Q: What does hybrid DFT (HSE06) give for TiSn3S8 [R-3m] (+2% uniaxial strain along [1-100])?
A: The calculated band gap is 1.36 eV.

Task: estimate the PBE+D3(BJ) result for GaInAsBi [No. 156] (+1% biaxial strain in the (11-20) plane).
Answer: calculated band gap 0.00 eV

Task: estimate the AM05 result for MnFeSb [No. 189] (on the lattice of MnFeAs).
Answer: calculated band gap 0.00 eV

Task: estimate the hybrid DFT (HSE06) result for YScSi2O7 [C2/c] (C2 order with 33% unlike pairs).
Answer: calculated band gap 6.46 eV

Q: What does HSE03 give for orthorhombic perovskite LaScO3?
A: The calculated band gap is 5.61 eV.
Experimentally, it has a band gap of 6.0 eV (onset of optical conductivity).

Q: What does rev-vdW-DF2 give for BiAlSb2Te6 [R3m]?
A: The calculated band gap is 0.00 eV.

Task: estimate the rVV10 result for SbVS4 [P-6m2].
Answer: calculated band gap 0.00 eV

Q: What does HSE06@PBE give for Cd3MgSe3Te [No. 156] (+1% uniaxial strain along [11-20])?
A: The calculated band gap is 1.42 eV.

Q: What does DFT (r2SCAN) give for Ti2NiCu [No. 11] (+1.5% uniaxial strain along [001])?
A: The calculated band gap is 0.00 eV.

Q: What does rev-vdW-DF2 give for chalcopyrite CuInSe2?
A: The calculated band gap is 0.00 eV.
Measurements on CuInSe2 (I-42d) find a band gap of 1.02 eV (chalcopyrite).

Task: estimate the r2SCAN+D3(BJ) result for Ta2WMoS8 [No. 25] (-1% biaxial strain in the (010) plane).
Answer: calculated band gap 0.00 eV

Task: estimate the DFT (r2SCAN) result for SrMoO2S [No. 123].
Answer: calculated band gap 0.00 eV

Q: What does revPBE give for Co5Pd3 [No. 187]?
A: The calculated band gap is 0.00 eV.

Q: What does DFT-PBEsol give for NaCu3O2 [No. 166] (at 10 GPa)?
A: The calculated band gap is 1.40 eV.

Task: estimate the GLLB-SC result for Ge3Si3N8 [No. 5] (-1.2% biaxial strain in the (010) plane).
Answer: calculated band gap 4.54 eV

Q: What does HSE06@PBE give for orthorhombic InS?
A: The calculated band gap is 1.52 eV.
Measurements on it find a band gap of 2.07 eV (β, orthorhombic, indirect).

Task: estimate the DFT (LDA) result for tetragonal SiS2 [No. 122].
Answer: calculated band gap 2.67 eV

Q: What does PBEsol0 give for MgZnO2 [P-4m2]?
A: The calculated band gap is 4.42 eV.
Measurements on Mg0.5Zn0.5O (alloy) find a band gap of 4.5 eV (film).

Task: estimate the DFT (r2SCAN) result for cubic PbTiO3 [Pm-3m].
Answer: calculated band gap 1.92 eV

Q: What does AM05 give for ZrSi2O6 [No. 5]?
A: The calculated band gap is 5.33 eV.

Task: estimate the DFT (r2SCAN) result for a 2D sheet of PdSeO3.
Answer: calculated band gap 1.48 eV

Q: What does PBE+D4 give for Ga5AlN6 [No. 146]?
A: The calculated band gap is 2.09 eV.

Q: What does DFT (LDA) give for InCuNiSn [No. 216] (on the lattice of AuCuNiSn)?
A: The calculated band gap is 0.00 eV.

Q: What does PBEsol0 give for AgMgHBr2 [No. 10] (on the lattice of NaMgHBr2)?
A: The calculated band gap is 3.62 eV.

Task: estimate the RPBE result for cubic Cs3AlF6 (-1% uniaxial strain along [111]).
Answer: calculated band gap 6.19 eV

Task: estimate the PBE+D3(BJ) result for HfS3 [No. 11] (+4.5% biaxial strain in the (001) plane, other dimensions held).
Answer: calculated band gap 1.26 eV
When unstrained HfS3 (P21/m) is measured, the band gap is 1.95 eV.

Task: estimate the DFT-PBE result for BaCaZr2O6 [No. 123] (on the lattice of BaSrZr2O6).
Answer: calculated band gap 3.18 eV

Task: estimate the DFT-PBE result for SrZrPd4As2 [No. 166] (at 2 GPa).
Answer: calculated band gap 0.00 eV

Task: estimate the DFT-PBEsol result for InAlAsP [No. 25] (-2% biaxial strain in the (001) plane).
Answer: calculated band gap 0.91 eV

Q: What does DFT-PBEsol give for HfSiO4 [Cmmm]?
A: The calculated band gap is 1.52 eV.
Experimentally, HfSiO4 (amorphous) has a band gap of 6.0 eV.

Q: What does PBE+D3(BJ) give for LiSbCl2I2 [P3m1] (at 3 GPa)?
A: The calculated band gap is 0.00 eV.

Task: estimate the DFT-PBEsol result for Tl2SiF6 [Fm-3m] (-1% biaxial strain in the (111) plane).
Answer: calculated band gap 4.79 eV